O3-sodium chromite in R-3m, gap: own, wavelength: 589, thickness: 500 by r2SCAN+U with independent particles and r2SCAN+U's gap, at long wavelengths → n(0) (IPA) 2.06, long-wavelength birefringence in the independent-particle approximation 0.186
Sc2Co12Si7 in P-6 by r2SCAN → cell volume per atom 12 Å^3/atom
trigonal BiGeTe3 in P-31m by r2SCAN+D4 → E_form -0.2 eV atom⁻¹
β1-trinickel silicide, interstitial C atom by r2SCAN → change in total magnetic moment of the cell on adding one C atom 0.00 Bohr magnetons
orthorhombic ZrIr in Cmcm by r2SCAN → E_form -1.0 eV atom⁻¹
cubic rubidium telluride by QSGW with the vertex → vertex-corrected QSGW band gap 3.90 eV, minimum direct band gap from QSGW with vertex corrections 4.07 eV; vs experimental value: Rb2Te (phase not stated): band gap 3.3 eV
half-Heusler yttrium palladium bismuthide by r2SCAN+rVV10 → D_calc 9.10 g/cm^3, E_hull (compound itself excluded from the hull) -137 meV per atom, cohesive energy (E_coh) 4.83 eV atom⁻¹
Sr4CuGa3 in Pmm2, (001) surface by r2SCAN (remark: on the second side of (001), with the saddle 0.67 eV below the gas) → dissociative adsorption barrier of gas-phase H2O (r2SCAN) 0.00 eV
trigonal Ni15BeSi24 in P3m1 by r2SCAN → shear modulus μ 75 GPa, Young's modulus (Y) 196 GPa
monoclinic Ni2V4O9(11-1) surface in Cc by r2SCAN → specific surface energy 1.3 J/m²
hexagonal ZnMoN2 in P6_3mc by HSE06 → calculated band-gap energy 0.6 eV
monoclinic CuAlOS in P2_1/c by r2SCAN → net magnetic moment μ 0.0 Bohr magnetons per atom
tetragonal Sc4HfN4 in I4/m by r2SCAN+rVV10 → shear modulus μ 130 GPa, Young's modulus (Y) 315 GPa
double perovskite Ca2FeWO6 in P21/c, neutral O vacancy by r2SCAN+U → change in net magnetic moment per vacancy 0.00 Bohr magnetons
β-tantalum in P4_2/mnm by r2SCAN → shear modulus μ 66 GPa, Young's modulus (Y) 178 GPa; vs experimental value: Ta (Im-3m): shear modulus 70 GPa; Ta (P42/mnm): Young's modulus 188 GPa (film, nanoindentation)
triclinic BiIn28Ga3O48(-111) surface in P-1 by r2SCAN → specific surface energy 1.0 J/m²
monoclinic W15RhB16 in C2 by r2SCAN → bulk modulus B0 352 GPa
LuNiO3 in Pnma, (111) surface by r2SCAN → specific surface energy 1.5 J/m²
LiBiGe3Te5 in Cm by HSE06 → calculated minimum vertical gap between the valence and conduction bands 1.07 eV, calculated band gap with SOC 0.43 eV
CdAlAsTe in R3m by r2SCAN+rVV10 → D_calc 5.09 g/cm^3, E_hull (compound itself excluded from the hull) 114 meV per atom, cohesive energy (E_coh) 3.11 eV atom⁻¹
monoclinic CuNb2Te4 in Pm by r2SCAN+rVV10 → D_calc 7.36 g/cm^3, E_hull (compound itself excluded from the hull) 18 meV per atom, cohesive energy (E_coh) 4.41 eV atom⁻¹, total DOS at the Fermi energy 0.43 per eV per atom
clinopyroxene CaNiGe2O6(010) surface by r2SCAN+U → H2O adsorption energy at a metal or metalloid cation site -1.09 eV, CO adsorption energy at a metal or metalloid cation site -0.52 eV, CO adsorption energy minus H2O adsorption energy on a metal/metalloid cation 0.56 eV
tetragonal Ti3P in P4_2/n by r2SCAN → net magnetic moment μ 0.0 Bohr magnetons per atom
MgSn(AsO4)2 in C2/m by r2SCAN → net magnetic moment μ 0.0 Bohr magnetons per atom